Computed values

Crystal, Symmetry, Case, Functional, Remark, Result, expt.
MoCSi, I4mm, "+3% biaxial strain in the (001) plane, other dimensions held", r2SCAN, -, "near-Fermi-level density of states (DOS, window half-width ≈ 0.2 eV) 0.683 states/eV per atom; mean Fermi velocity ⟨vF⟩ 4.202 10⁵ m/s", -
InSc3Y3N7, R3m, +3% uniaxial strain along [0001], PET-OMat-S (machine-learned potential), -, average volume per atom 13.3 Å3/atom, -
WRuO4, Cmmm, +2% biaxial strain in the (010) plane, PET-MAD-S 1.6 (machine-learned potential), -, average volume per atom 11.2 Å3/atom, -
ordered Ta0.6Nb0.4C, C2/m, -2.4% biaxial strain in the (001) plane, PET-OMat-S (machine-learned potential), -, average volume per atom 11.0 Å3/atom, -
alpha-LiGaO2, R-3m, -, PBEsol, doubtful, reciprocal of the direction-averaged inverse hole effective mass 1.504 m_0, -
ScInCu2O4, P-3m1, -, PBE, doubtful, reciprocal of the direction-averaged inverse hole effective mass 1.995 m_0, -
cuprite red copper oxide, -, +1% uniaxial strain along [111], PET-OMat-S (machine-learned potential), -, average volume per atom 13.1 Å3/atom, unstrained Cu2O (Pn-3m): volume 12.97 Å³/atom (diffraction)
ZrMoN2, P-6m2, +2% biaxial strain in the (10-10) plane, PBEsol, doubtful, mean Fermi velocity ⟨vF⟩ 2.527 10⁵ m/s, -
GaS, -, sheet, HSE06, -, calculated band gap Eg 3.28 eV, -
ZrCdO2Se, P4/mmm, -, PBEsol, -, ρ 5.794 g/cm³; average nearest-neighbor distance ⟨dNN⟩ 2.331 Å; lattice parameter a 4.013 Å; lattice parameter c 5.598 Å; average distance from the Zr site to its 4 nearest neighbors 2.007 Å, -
ordered Sn0.125Si0.875C, P3m1, -, PET-OMAD-S (machine-learned potential), -, average volume per atom 11.0 Å3/atom, -
TiHf2N3, P-3m1, -1.5% biaxial strain in the (0001) plane, PBE, -, calculated band gap Eg 0.00 eV, -
SnCdMgGeO6, R3, -1.5% biaxial strain in the (0001) plane, vdW-DF-cx, -, electron effective mass 0.22 m_0, -
CsCl-type LaHg, Pm-3m, -1.5% biaxial strain in the (001) plane, r²SCAN+D4, -, average volume per atom 29.1 Å3/atom, unstrained LaHg (Pm-3m): volume 28.85 Å³/atom (diffraction)
ordered MoS1.5Te0.5, P3m1, +0.5% uniaxial strain along [11-20], HSE06, -, calculated band gap Eg 0.52 eV, -
AlGaIn4N6, Cm, -, PBEsol, doubtful: the gap is so narrow that the bands may be inverted, reciprocal of the direction-averaged inverse hole effective mass 0.101 m_0, -
InGaAlAs3, Cm, -, PBEsol, -, average volume per atom 24.5 Å3/atom, -
VTa3S10, Pmm2, at 4 GPa, PBE+SOC, -, "near-Fermi-level density of states (DOS, window half-width ≈ 0.4 eV) 0.445 states/eV per atom", -
Ca3P2, P-3m1, "+2% uniaxial strain along [11-20], other dimensions held", PBEsol, -, reciprocal of the direction-averaged inverse hole effective mass 0.406 m_0; energy relative to the unstrained structure 2.514 meV per atom; uniaxial tensile stress (negative in compression) 1.671 GPa, -
2H-germanium carbide, -, started as wurtzite, GW (G₀W₀@PBE), -, calculated direct band gap 3.873 eV, -
TiZrSn2O6, Fm-3m, -, HSE06, -, calculated band gap Eg 2.69 eV, -
LiV2O4, Fd-3m, -1.5% biaxial strain in the (001) plane, PBEsol, -, average volume per atom 9.5 Å3/atom, "unstrained LiV2O4 (Fd-3m): volume 10.00 Å³/atom (295 K, diffraction)"
MgZn3O4, Cc, -3% biaxial strain in the (001) plane, r2SCAN, -, reciprocal of the direction-averaged inverse hole effective mass 0.807 m_0; energy relative to the unstrained structure 12.23 meV per atom; mean in-plane stress (negative in compression) -5.261 GPa, -
Li2AgBi, F-43m, +1.5% uniaxial strain along [001], PBEsol, -, "near-Fermi-level density of states (DOS, window half-width ≈ 0.2 eV) 0.069 states/eV per atom; energy relative to the unstrained structure 0.114 meV per atom; uniaxial tensile stress (negative in compression) 0.155 GPa", -
Ga2InLuO6, P-3m1, -1% biaxial strain in the (0001) plane, PBEsol, without LO-TO splitting, ω_max(Γ) 677 cm-1, -
scandium orthoaluminate (ScAlO3), R3m, -, vdW-DF2, without LO-TO splitting, ω_max(Γ) 632 cm-1, -
Al2GaInO6, R3, -3% uniaxial strain along [11-20], PBEsol, -, lattice parameter c 13.43 Å; ρ 5.786 g/cm³; average nearest-neighbor distance ⟨dNN⟩ 1.894 Å; minimum first-shell coordination distance d_min of Al 1.844 Å; maximum distance from Al to its first-shell neighbors 2.019 Å; mean strain normal to the load axis 0.957 %, -
InSbTe3, -, "2D sheet, -0.75% biaxial strain in its plane", PBEsol+D3+SOC, doubtful, E_vac − E_CBM 4.51 eV, -
Ge3N2O3, Cmc21, -, PBE, -, average volume per atom 11.2 Å3/atom, -
nickel orthogermanate (Ni2GeO4), Fd-3m, -0.8% biaxial strain in the (001) plane, PET-OMat-S (machine-learned potential), -, average volume per atom 10.2 Å3/atom, -
CuMgO2, R-3m, -, r2SCAN, -, "near-Fermi-level density of states (DOS, window half-width ≈ 0.2 eV) 0.818 states/eV per atom; mean Fermi velocity ⟨vF⟩ 1.261 10⁵ m/s; spin polarization around the Fermi energy -100 %; largest atomic spin magnetic moment 0.633 μ_B", -
copper monoxide (CuO), -, "2D sheet, -1.2% uniaxial strain in its plane, at right angles to a shortest lattice vector", LDA, -, "near-Fermi-level density of states (DOS, window half-width ≈ 0.2 eV) 0.454 states/eV per atom; uniaxial membrane stress (negative in compression) -1.155 N/m", -